We ran r²SCANh on Tl2AgCuF6 (Fm-3m) and found that its largest atomic moment is 1.18 μB, its magnetisation is 0.00 T and its lead of parallel spins over the best other order is -31 meV per magnetic atom.
We ran DFT-r2SCAN on Pa2AsSe (R-3m) and found that its bulk modulus is 121 GPa.
We ran r²SCAN+rVV10 on SnI2F2 (P2/c) and found that its formation energy is -1.5 eV/atom.
When IrSe2Br (Pnma) is calculated with DFT-HSE06, the calculated band gap is 0.6 eV.
When CaBiO2I (I4mm) (temperature: 1200) is calculated with PET-MAD, the mean linear thermal expansion from 300 K to 1200 K in dynamics under a universal potential is 23.7 10⁻⁶/K and the largest less least expansion among the cell's axes, from 300 K to 1200 K, in dynamics under a universal potential is 15.1 10⁻⁶/K.
We ran DFT-r2SCAN on Hf5Sn3C (P63/mcm) and found that its volume is 19 Å³/atom.
We ran r²SCAN+rVV10 on Cd8Mn5I26 (P-1) (remark: the magnetic order is undecided) and found that its largest atomic moment is 4.56 μB, its magnetisation is 0.04 T and its lead of parallel spins over the best other order is -2 meV per magnetic atom.
We ran r²SCAN+U+rVV10 on Fe3NBr4 (P1) and found that its largest atomic moment is 3.63 μB, its magnetisation is 0.00 T and its lead of parallel spins over the best other order is -194 meV per magnetic atom.
When HfGa3 (I4/mmm) is measured, the formation enthalpy is -169.6 kJ/mol (298 K, direct synthesis calorimetry). We ran DFT-r2SCAN on D022 HfGa3 and found that its formation energy is -0.4 eV/atom.
We ran G0W0 from r²SCAN on Cs2(N3)Br (P4/mmm) and found that its calculated excess of the least direct gap over the band gap by G0W0, before the exciton is 0.02 eV.
When NbFeB (P-62m) is calculated with DFT-r2SCAN, the density is 7.94 g/cm³, the cohesive energy is 6.27 eV/atom and the states at Fermi level is 0.40 per eV per atom.
When TiNiGe (P63mc) is calculated with DFT-r2SCAN, the volume is 15 Å³/atom.